wurtzite-derived Zn2PN3 was studied in DFT (PBE), where its formation energy per atom equals -0.35 eV per atom.

GdPd in #63 was studied in MACE-MPA-0 (a learned potential that was trained on PBE), at its own relaxed structure and not DFT's, where its formation energy per atom equals -0.88 eV per atom. In the lab, it shows a formation enthalpy of -165 kJ/mol (by direct synthesis calorimetry).

Within PBE+D3, Li2In2SiS6 in #9 is found to have a formation energy per atom of -0.91 eV per atom.

Within rVV10, ScCu2 in #139 is found to have a formation energy per atom of -0.28 eV per atom.

Within LAK, spinel silver molybdate is found to have a formation energy per atom of -1.51 eV per atom. In experiments on it, the formation enthalpy is -840.9 kJ/mol.

Within r²SCAN+D4, TlAgTe2 in I-4m2 is found to have a formation energy per atom of -0.04 eV per atom. Experimentally, TlAgTe2 (I-4m2) has a formation enthalpy of -71.51 kJ/mol (298 K, EMF).

Within DFT (PBEsol), hexagonal PtPb is found to have a formation energy per atom of -0.21 eV per atom. In the lab, it shows a formation enthalpy of -69 kJ/mol (give or take 0.034, by direct synthesis calorimetry).

Within AM05, gadolinium arsenide (GdAs) in #225 is found to have a formation energy per atom of -1.53 eV per atom. Experiment gives it a formation enthalpy of -74.4 kcal/mol, or -1.61 eV/atom (NaCl structure).